Simulation summary

crystal & symmetry & case & method & remark & result & measured \\
\hline
B1 SrTe & - & - & PBE+D3 & - & aggregate shear modulus 22.2 GPa; effective isotropic Young modulus Y 55.2 GPa; isotropic Poisson's ratio 0.244; elastic constant C$_{11}$ 89.4 GPa; elastic constant C$_{12}$ 9.2 GPa; elastic constant C$_{13}$ 9.2 GPa & - \\
hexagonal ReB$_{2}$ & P6$_{3}$/mmc, #194 & - & PBE+D3 & - & mean atomic volume 9.0 Å³ per atom & volume = 9.08 Å³/atom (diffraction) \\
Th3P4-type La$_{3}$Se$_{4}$ & - & - & revPBE+D3 & - & unit-cell parameter a 8.938 Å & a = 9.06 Å (diffraction) \\
α-Li$_{3}$N & - & - & MS2 & - & unit-cell parameter a 3.583 Å; unit-cell parameter c 3.829 Å & a = 3.658, c = 3.882 Å (hexagonal) \\
Si & - & - & RPBE & - & aggregate shear modulus 62.1 GPa; effective isotropic Young modulus Y 150 GPa; isotropic Poisson's ratio 0.206; elastic constant C$_{11}$ 149 GPa; elastic constant C$_{12}$ 52.9 GPa; elastic constant C$_{13}$ 52.9 GPa & shear modulus = 66.6 GPa (isotropic aggregate from single-crystal data), Young's modulus = 179 GPa (single crystal, 298 K, whisker), Poisson's ratio = 0.28 (298 K), C11 = 165.7 GPa (diamond cubic, single crystal, 300 K, picosecond acoustics phonon imaging), C12 = 64 GPa (single crystal, 300 K), C13 = 67.4 GPa (single crystal, sample axes, axes 1 and 2 not cube axes, laser ultrasonics group velocity) \\
pyrite-type MnSe$_{2}$ & - & structure from r2SCAN relaxation & PBEsol with its own U and V & - & site-resolved spin magnetic moment of Mn 4.51 Bohr magnetons & ordered moment = 5 μB (cubic, for Mn, 4.2 K) \\
cubic BAs & F$\bar{4}$3m, #216 & - & rev-vdW-DF2 & - & TO phonon wavenumber at the Brillouin zone centre 680 cm-1 & zone-centre TO phonon = 695 cm⁻¹ (zinc blende, Raman scattering) \\
α-MoMnO$_{4}$ & C2/m, #12 & - & LDA & it relaxed far from the starting structure & mean atomic volume 12.1 Å³ per atom & volume = 14.23 Å³/atom (diffraction) \\
orthorhombic GeS & Pnma, #62 & - & PBE+D3 & D3 may have made this false; of the electrons alone, at long wavelengths & index of refraction 3.51; birefringence Δn 0.116 & refractive index = 3.267 (at 589 nm) \\
Heusler MnRu$_{2}$Si & - & - & vdW-DF-cx & - & site-resolved spin magnetic moment of Mn 2.91 Bohr magnetons & - \\
magnetite (Fe3O4) & Fd-3m & - & LDA & - & aggregate shear modulus 53.9 GPa; effective isotropic Young modulus Y 145 GPa; isotropic Poisson's ratio 0.348; elastic constant C$_{11}$ 216 GPa; elastic constant C$_{12}$ 131 GPa; elastic constant C$_{13}$ 131 GPa & shear modulus = 60.3 GPa (magnetite, inverse spinel, single crystal, Voigt-Reuss-Hill average from single-crystal constants, GHz ultrasonic interferometry), Young's modulus = 230 GPa (cubic, polycrystal, 293 K, isotropic average from single-crystal data), Poisson's ratio = 0.263 (cubic, polycrystal, 293 K, isotropic average from single-crystal data), C11 = 260.5 GPa (single crystal, gigahertz ultrasonic interferometry), C12 = 106 GPa (magnetite, single crystal, 298 K) \\
C15 Mo$_{2}$Zr & - & structure from r2SCAN relaxation & RPA & - & E$_{coh}$ 6.34 eV/atom & - \\
Cs5P5Se12 & P-4 & on the r2SCAN+rVV10 structure & HISS & - & calculated smallest valence-to-conduction band separation at the same k-point 2.73 eV & optical gap = 2.17 eV (approximate, absorption edge) \\
CrLiGe$_{2}$O$_{6}$ & P2$_{1}$/c, #14 & - & MS2 & - & calculated smallest valence-to-conduction band separation at the same k-point 2.74 eV & - \\
hexagonal close-packed Tm & - & - & B3LYP & - & unit-cell parameter a 3.576 Å; unit-cell parameter c 5.641 Å & a = 3.54, c = 5.56 Å (hexagonal) \\
NaVSi2O6 & C2/c & - & HSE06 & - & mean atomic volume 10.7 Å³ per atom & volume = 10.67 Å³/atom (296 K, diffraction) \\